Computed values

HISS predicts that D022 NbAl3 has a calculated E_g of 0.0 eV. When NbAl3 (phase not stated) is measured, the band gap is 0 eV (metallic, no gap). HSEsol predicts that 3R-AgInO2 has a calculated E_g of 1.6 eV. As measured, it has a band gap of 2.0 eV. DFT-HSE06 predicts that Na4BaP2 (R-3m) has a calculated E_g^dir of 1.590 eV. SevenNet-0 (machine-learned potential) predicts that CoPtSi4 (P4/mmm) has an E_f of -0.4 eV/atom. DFT-r2SCAN gives InCu5Sn2 (Amm2) an E_f of 0.1 eV/atom. DFT-PBEsol predicts that YPd2Al (P63/mmc) (sheared by +2.25% between the [11-20] and [1-100] axes) has an electronic density of states near the Fermi level (within about 0.2 eV) of 0.559 states/eV per atom, a strain energy per atom of 1.093 meV atom⁻¹ and a stress in shear of 0.853 GPa. rVV10 gives SnGe3S4 (Pm) (+2.4% (001) biaxial strain) a calculated E_g of 1.3 eV. In the lab, Ge0.75Sn0.25S (Pnma) shows a band gap of 1.4 eV (nanostructure, diffuse reflectance). DFT-r2SCAN predicts that Y2Co4AlGa3 (Amm2) has a volumetric mass density of 6.778 g/cm^3, a mean nearest-neighbour (NN) spacing of 2.470 angstrom, an a of 5.719 angstrom, a lattice constant b of 5.720 angstrom, a lattice parameter c of 9.730 angstrom and a Co-site bond length averaged over the 4 nearest neighbours of 2.321 angstrom. DFT-PBEsol gives Ba2GaSbO6 (Fm-3m) a lowest optical phonon frequency at Γ (imaginary shown as negative) of 115.7 cm-1, an average lattice thermal conductivity at 300 K of 5.968 W m-1 K-1 and a direction-averaged lattice contribution to the thermal conductivity at 300 K with every element isotopically pure of 5.995 W m-1 K-1. TPSS predicts that Ge3Si (P-3m1) has a volume per atom of 23 A^3/atom. DFT-r2SCAN predicts that CrZrAs2 (P-3m1) has a total magnetic moment per atom of 0.0 μB/atom. HISS predicts that Hf4PdGa (I422) has an electronic density of states near the Fermi level (within about 0.2 eV) of 0.618 states/eV per atom.